crystal  symmetry  system  functional  V/N [Å³ per atom]  expt.
CdMgS2  P3m1, trigonal  +1.5% uniaxial strain parallel to [11-20]  PBE+D4  24  -
CdAg2Au  Fm-3m, cubic  -  r2SCAN  18  -
BiBa2SbO6  Fm-3m, cubic  (001)-plane biaxial strain: +2.4%  PET-OMat-S+D3(BJ) (machine-learned potential)  17  unstrained BiBa2SbO6 (Fm-3m): volume = 15.79 Å³/atom (diffraction)
RuMoN2  Pnnm, orthorhombic  -  PBE  10  -
PtAuSn6Bi2  C2  -  MACE-MPA-0 (machine-learned potential)  27  -
GaB5N4P2  Cm, monoclinic  -  GFN1-xTB (tight binding)  13  -
SnSi4C5  P3m1, trigonal  -  GFN1-xTB (tight binding)  12  -
Na4PNCl2  P3m1  -  PET-MAD-S 1.6 (machine-learned potential)  21  -
breithauptite (NiSb)  P63/mmc  +2% biaxial strain in the (0001) plane  PET-MAD-S 1.6 (machine-learned potential)  17  unstrained NiSb (P63/mmc): volume = 17.22 Å³/atom (diffraction)
Fe2CoNi2  I4mm  -3.6% uniaxial strain along [001]  MEAM (force field)  11  -
PbBr2  P6_3mc, hexagonal  -  LDA  32  PbBr2 (Pnma): volume = 30.34 Å³/atom (diffraction)
AlInP2  P-4m2, tetragonal  -1% uniaxial strain parallel to [001]  PET-MAD-S 1.6 (machine-learned potential)  23  -
Al  Fm-3m  -  PBE  16  volume = 16.41 Å³/atom (diffraction)
A15 AuZr3  -  -  r2SCAN  21  volume = 20.64 Å³/atom (diffraction)
MoW2GeSi5  Fmm2, orthorhombic  (001)-plane biaxial strain: +1.6%  PET-OMAD-S (machine-learned potential)  14  -
Ta3VC2N2  P3m1  -  PBEsol  10  -